According to DFT-HSE06, InIr4Ca2Ge3 [No. 115] (uniaxial [001] strain of -1.2%) has a volume of 18.6 Å³/atom.

At the optB88-vdW level, Cd3Pt3La2 [No. 38] shows a volume of 22.8 Å³/atom.

At the DFT-r2SCAN level, HgGaAlSe3Te [P1] shows a volume of 27.9 Å³/atom.

At the DFT (LDA) level, MnIn3Ca2S8 [No. 166] (remark: doubtful) shows a volume of 22.3 Å³/atom.

According to HSE06+D3, C6H9N3Te2 [P21] has a volume of 12.6 Å³/atom.

According to r2SCAN+rVV10, ordered In0.5Al0.5S [No. 140] has a volume of 22.3 Å³/atom.

According to rev-vdW-DF2, Hf2Ta2S5Se3 [P3m1] (at 3 GPa) has a volume of 20.1 Å³/atom.

At the DFT (LDA) level, gold monosulfide (AuS) [No. 194] shows a volume of 18.1 Å³/atom.

According to DFT-PBEsol, Ga8AuAg [No. 21] has a volume of 18.2 Å³/atom.

According to HSEsol, Li2TlCsBr4 [No. 121] has a volume of 32.3 Å³/atom.

According to r2SCAN+rVV10, C12H24MnN6O2S4 [No. 14] has a volume of 10.3 Å³/atom. In experiments on C12H24MnN6O2S4 (P21/c), the volume is 10.80 Å³/atom (200 K, diffraction).

At the r2SCAN+SOC level, Rh2Ru3Sc6 [No. 71] shows a volume of 17.7 Å³/atom.